First-principles data

TiHf2O6 (C222), +1.2% shear strain between [100] and [010] | rev-vdW-DF2+U | theoretical band gap: 4.44 eV
ZnAl2ZrN4 (Pm), under an applied pressure of 9 GPa | RPBE | theoretical band gap: 2.64 eV
Zr2Ti3N5 (I4/mmm), under biaxial strain of +0.75% in the (001) plane | revPBE | theoretical band gap: 0.00 eV
LiSbS2 (C2/c), under biaxial strain of -1% in the (100) plane | optB88-vdW | theoretical band gap: 0.00 eV
W4S5Se3 (Pm), under biaxial strain of +1% in the (001) plane | PBE+D3(BJ) | theoretical band gap: 0.73 eV
zincite (zinc monoxide) | GW (G₀W₀@PBE) | theoretical band gap: 2.04 eV [experimental value: band gap 3.4 eV]
alpha-plumbic oxide, under biaxial strain of -1% in the (100) plane | TPSS | theoretical band gap: 0.00 eV [experimental value: unstrained PbO2 (β, P42/mnm): optical gap 1.7 eV]
Y2O3 (yttrium sesquioxide) (R-3c) | WC | theoretical band gap: 4.38 eV [experimental value: Y2O3 (cubic, Ia-3): band gap 5.6 eV]
SrZrSe3 (strontium zirconium selenide) (P63/mmc), under an applied pressure of 1.5 GPa | DFT-PBEsol | theoretical band gap: 0.00 eV
GeSiO4 (Cmmm) | HSEsol | theoretical band gap: 5.05 eV
Sr2HfSnO6 (Fm-3m), on the lattice of Sr2HfGeO6 | DFT-HSE06 | theoretical band gap: 6.90 eV
Hf2Sn3O10 (R-3m) | WC | theoretical band gap: 0.98 eV
K2GeF6 (potassium germanium fluoride) (P-3m1), in the K2IrF6 lattice | AM05 | theoretical band gap: 6.19 eV
Cd3SeTe2 (Cm) | DFT-PBEsol | theoretical band gap: 0.47 eV
Sn3GeSi2N8 (Pm), (001) in-plane biaxial strain of +2.4%, no out-of-plane cell relaxation | DFT-PBEsol | theoretical band gap: 0.98 eV
LaLuSi2O7 (C2), +2.25% shear strain between [100] and [010] | DFT-r2SCAN | theoretical band gap: 5.28 eV
AuPb4 (Ccce), +5.4% shear strain between [100] and [001] | DFT-PBE | theoretical band gap: 0.00 eV
GaVSn2 (R3m), in the GaVGe2 lattice | rev-vdW-DF2 | theoretical band gap: 0.00 eV
InAlP2 (Ima2) | DFT-PBEsol | theoretical band gap: 1.41 eV [experimental value: Al0.5In0.5P (alloy, F-43m): smallest direct gap 2.61 eV (film, 6e+17 carriers per cm³, p-type cladding layer in laser structure, photoreflectance)]
GaBNSb (R3m), under an applied pressure of 3 GPa | DFT-PBE | theoretical band gap: 0.00 eV
zinc-blende cadmium(II) selenide | PBE0 | theoretical band gap: 2.14 eV [experimental value: band gap 1.7 eV (zincblende, 300 K)]
Ru4Ir3 (P3m1) | WC | theoretical band gap: 0.00 eV
Pb3W2O9 (R-3c) | HSE06@PBE | theoretical band gap: 4.12 eV
TaW3S7Se (P3m1), under biaxial strain of +3% in the (0001) plane | GFN1-xTB (tight binding) | theoretical band gap: 0.00 eV